hybrid DFT (HSE06) predicts that tetragonal ZrVSn (#139) has a calculated band gap of 0.00 eV.
hybrid DFT (HSE06) gives Cd3Zn4O7 (R3m) a calculated band gap of 1.31 eV.
rVV10 predicts that bismuthinite (Bi₂S₃) (#62) (strained +1.2% in shear between [010] and [100]) has a calculated band gap of 1.21 eV. Experiment gives unstrained Bi2S3 (orthorhombic, Pnma) a band gap of 1.3 eV.
hybrid DFT (HSE06) gives VRu2 (Immm) (+1.6% biaxial strain in the (100) plane) a calculated band gap of 0.00 eV.
PBE0 predicts that orthorhombic CdHgSSe (#25) has a calculated band gap of 1.46 eV.
WC gives rhombohedral ordered Cd₀.₂₅Zn₀.₇₅O (#166) a calculated band gap of 0.28 eV. Measurements on Cd0.25Zn0.75O (alloy, P63mc) find a band gap of 2.46 eV (film, near-band-edge luminescence).
hybrid DFT (HSE06) gives monoclinic Sc₃RuPt₂ (#12) a calculated band gap of 0.00 eV.
rev-vdW-DF2 predicts that trigonal ordered Sn₀.₆Ge₀.₄S₂ (#164) has a calculated band gap of 0.38 eV.
M11-L gives hexagonal LiCaAs (#187) a calculated band gap of 1.17 eV.
hybrid DFT (HSE06) gives rhombohedral TeO₃ (#167) (ε_[0001] = -0.8%, uniaxial) a calculated band gap of 2.97 eV. Experiment gives unstrained TeO3 (VF3-type rhombohedral (phase I, beta-TeO3), R-3c) a band gap of 3.25 eV (powder).
DD-r²SCANH gives monoclinic BaSrSn₂S₄ (#10) a calculated band gap of 2.05 eV.
HSEsol predicts that tetragonal SrCuGe₂Si (#107) has a calculated band gap of 0.00 eV.